DFT results

We ran LDA on a (010)-cut slab of WTa (film thickness ~12 Å, {110}-oriented with respect to the parent cubic axes, Mo in place of the outermost Ta) and found that its computed band gap is 0.00 eV.
We ran HSE06@PBE on MgCdZnO3 (Imm2) and found that its computed band gap is 2.31 eV.
We ran rVV10 on B2 InY (Pm-3m) and found that its computed band gap is 0.00 eV.
We ran HSE06@PBE on Bi3SbTe6 (Cm) and found that its computed band gap is 0.43 eV.
When a (001)-oriented ordered Ge0.4Si0.6 surface (C2/m) (d_slab = 10.7 Å, hydrogen termination) is calculated with HSE06@PBE, the computed band gap is 1.90 eV.
We ran PBEsol on a (11-20)-oriented AlGa2P3 surface (P3m1) (7.8 Å thick film) and found that its computed band gap is 1.27 eV.
When a (11-20)-oriented ordered Sn0.8Ge0.2Se0.2Te0.8 surface (R3m) (8.7 Å thick film) is calculated with WC, the computed band gap is 0.74 eV.
When VIn2PO8 (Amm2) is calculated with PBEsol, the computed band gap is 2.79 eV.
When Sc3BiSe2Te4 (Pm) is calculated with PBE, the computed band gap is 0.89 eV.
We ran PBE+D3(BJ) on SnPtS4 (C2/m) and found that its computed band gap is 1.00 eV.
When a (100)-oriented hafnium germanate surface (Cmmm) (9.8 Å thick film) is calculated with revTPSS, the computed band gap is 0.68 eV.
Experiment gives bulk GaP0.5As0.5 (alloy, F-43m) a band gap of 2.0 eV (300 K). When a (110)-oriented chalcopyrite GaP0.5As0.5 surface (5.9 Å thick film) is calculated with HSE06@PBE, the computed band gap is 0.86 eV.
We ran PBE on a (11-20)-oriented ordered GaP0.5As0.25Sb0.25 surface (R3m) (4.1 Å thick film) and found that its computed band gap is 1.57 eV.
When bulk AlAs (F-43m) is measured, the band gap is 2.2 eV (298 K). When a (001)-oriented rock salt aluminium arsenide surface (Fm-3m) (15.8 Å thick film) is calculated with MS2, the computed band gap is 0.00 eV.
When the (010) surface of Mg4ZnO5 (Immm) (8.4 Å film) is calculated with HSE06@PBE, the computed band gap is 4.50 eV.
Experiment gives bulk TiO2 (rutile, P42/mnm) a band gap of 3.0 eV (bulk). We ran PBEsol on the (100) surface of rutile TiO2 (P42/mnm) (13.8 Å film) and found that its computed band gap is 2.15 eV.